Simulation summary

Calculations on Cs2CeF6 (Fm-3m) with PBE yield a calculated band gap of 3.24 eV.
Calculations on SrMgSe2 (R-3m) with r2SCAN yield an atomic volume of 25.4 Å³/atom.
Calculations on rutile MnF2 (P42/mnm) (element: Mn) with PBEsol+U+V (U and V by linear response) yield a maximum atomic moment m_max within PBEsol+U+V of 4.23 μ_B.
With r2SCAN+rVV10, we obtain for CrNbO4 (Pnc2) a density ρ of 5.44 g/cm³ and an E_coh per atom of 6.41 eV atom⁻¹.
With r2SCAN, we obtain for KInW2O8 (R-3) an atomic volume of 16.2 Å³/atom. Experiment gives KInW2O8 (P-3c1) a volume of 17.56 Å³/atom (diffraction).
With r2SCAN+U+rVV10, we obtain for CuTiCl6 (P-421m) a formation enthalpy of -1.28 eV atom⁻¹.
With G0W0 from r2SCAN, we obtain for normal spinel Mg2TiO4 a calculated smallest vertical QP gap minus fundamental QP gap (G₀W₀ without e–h interaction) of 0.00 eV.
With r2SCAN+rVV10, we obtain for Zn2In2S5 (P63mc) a density ρ of 4.41 g/cm³, a formation energy ΔE_cp relative to the most competing phases of 85 meV per atom and an E_coh per atom of 3.45 eV atom⁻¹.
With r2SCAN, we obtain for CoRuP (F-43m) a total magnetic moment per atom of 0.00 μ_B/atom.
With r2SCAN+rVV10, we obtain for TiTaS4 (P312) a density ρ of 5.10 g/cm³, a formation energy ΔE_cp relative to the most competing phases of -3 meV per atom, an E_coh per atom of 5.62 eV atom⁻¹ and a DOS at the Fermi level of 0.41 per eV per atom.
Calculations on KB3O5 (C2/c) with r2SCAN+rVV10 yield a G of 28 GPa and a Young's modulus of 69 GPa.
Calculations on MnRhH2 (P4/mmm) with r2SCAN yield a density ρ of 8.28 g/cm³, a formation energy ΔE_cp relative to the most competing phases of -3 meV per atom, an E_coh per atom of 3.55 eV atom⁻¹ and a DOS at the Fermi level of 0.08 per eV per atom.